* Zn3MgO4 (P3m1), ε_biax = -1.2% in the (0001) plane: GGA-PBE E(ε) − E(0) 2.503 meV per atom, average in-plane normal stress (+ tensile, − compressive) -2.586 GPa
* tin monosulfide (Pnma): r²SCAN (remark: doubtful: it relaxed to a cell whose proportions differ from the given one's by over 8%) V/N 25.4 Å³/atom [experiment: volume = 24.31 Å³/atom (diffraction)]
* InV3Li2O8 (C2/m): r²SCAN magnetization M 0.29 μB per atom
* Mo3WS3Te5 (Pm): rev-vdW-DF2 shortest Te–X distance (X in the first shell) 2.711 angstrom, maximum distance from Te to its first-shell neighbors 2.747 angstrom
* VW3S7Se (P3m1): LDA magnetization M 0.00 μB per atom
* ZrP2S6 (Fdd2): GGA-PBE harmonic average of the effective mass of holes over crystal directions 1.551 m₀
* GaInAs2 (P3m1), +1.6% biaxial strain in (0001), no Poisson relaxation: PBE0 calculated minimum direct energy gap 0.473 eV [experiment: unstrained Ga0.5In0.5As (alloy, F-43m): band gap = 0.75 eV]
* AlTa3C2 MAX phase: PET-OMAD-S (machine-learned potential) V/N 13.1 Å³/atom [experiment: volume = 13.18 Å³/atom (293 K, diffraction)]